Zn5CdS5Se [P2] by HSE => calculated band gap 2.80 eV
SnGe3(100) surface [C2, monoclinic], 10.4 Å film, hydrogen-capped by HISS => calculated band gap 1.44 eV
CaNiGa4(001) surface [Pmma, orthorhombic], 6.8 Å film by GGA-PBEsol => calculated band gap 0.00 eV
Ga2AlAs2Sb [Imm2, orthorhombic] by HSE => calculated band gap 1.15 eV
In4GeS3(100) surface [I4/mmm, tetragonal], 11.2 Å film by BEEF-vdW => calculated band gap 0.00 eV
Ta2SnO6(010) surface [C2/m, monoclinic], 7.7 Å film by HSE => calculated band gap 3.68 eV
SrMg3La2 [P4/mmm, tetragonal] by HSE => calculated band gap 0.00 eV
SnAs [P63/mmc], (10-10) surface, 3.4 Å film by HSE => calculated band gap 0.00 eV
RuInI6 [C2] by BEEF-vdW => calculated band gap 0.00 eV
RuB2 [Pmmn], (110) surface, 9.7 Å film by LDA => calculated band gap 0.00 eV [lab value: bulk RuB2 (Pmmn): band gap 0 eV (a metal, no gap)]
lithium metathiogermanate [Imm2, orthorhombic] by PBEsol0 => calculated band gap 2.97 eV
CuIn2Sb2(001) surface [P2_1/c, monoclinic], 8.4 Å film by HISS+SOC => calculated band gap 0.00 eV
Sr3Si2As4(001) surface [C2/c, monoclinic], 6.2 Å film by mBEEF => calculated band gap 1.63 eV
PtPd5 [C2/m], (010) surface, 8.2 Å film by r²SCAN => calculated band gap 0.00 eV
Ru3PtGeSi3(110) surface [P4mm, tetragonal], 10.6 Å film by HSE => calculated band gap 0.00 eV
ScHfRhZn(110) surface [P4mm, tetragonal], 4.6 Å film by r²SCAN => calculated band gap 0.00 eV
CuIrS2 [P2/m, monoclinic] by HSE => calculated band gap 1.10 eV
Nb4Fe2NiPtSn4 [I-4] by GW (G₀W₀@HSE06) => calculated band gap 0.43 eV
ZrTiPt2Si2(010) surface [Pmc2_1, orthorhombic], 22.3 Å film by v2-sregTM => calculated band gap 0.00 eV
Bi4Sb2Se4S2Te3 [P-1] by rev-vdW-DF2 => calculated band gap 0.55 eV
TaMoSi(10-10) surface [P-62m, hexagonal], 17.9 Å film by v2-sregTM => calculated band gap 0.00 eV
GeSiN2O(010) surface [Cc, monoclinic], 8.5 Å film by GGA-PBEsol => calculated band gap 2.28 eV
MnCo5Ni4 [Pmmm, orthorhombic] by HISS => calculated band gap 0.00 eV
Ca2SnTe3(11-20) surface [P-3m1, trigonal], 11.1 Å film by HISS => calculated band gap 1.37 eV
CuPdCo8Ni [Cm, monoclinic] by HSE03 => calculated band gap 0.00 eV
Ti3Mo2Pt [P4/mmm] by HISS => calculated band gap 0.00 eV
Rb2K2BeAs2(11-20) surface [R-3m, rhombohedral], 14.2 Å film by HSE => calculated band gap 0.85 eV
NiGaF6 [R-3, rhombohedral] by BEEF-vdW => calculated band gap 0.00 eV
Ca3Sn(10-10) surface [P6_3/mmc, hexagonal], 12.3 Å film by GGA-PBEsol => calculated band gap 0.00 eV
Cd4SnSe5 [I4/mmm] by HSE => calculated band gap 0.00 eV
Ag3AlGa2S6 [P31m, trigonal] by TPSS (remark: doubtful: this method may have relaxed the cell to another structure than the given one) => calculated band gap 0.94 eV
CoNiSn4 [R-3m, rhombohedral] by GGA-PBEsol => calculated band gap 0.00 eV